First-principles data

- trigonal potassium hexafluorogermanate, -0.5% uniaxial strain along [0001]: DFT (PBEsol) volume 14.1 Å3/atom [lab value: unstrained K2GeF6 (P-3m1): volume = 14.13 Å³/atom (diffraction)]
- Ti₂Ta₃C₃Sn₂ (P3m1): PET-OMat-S (machine-learned potential) volume 17.9 Å3/atom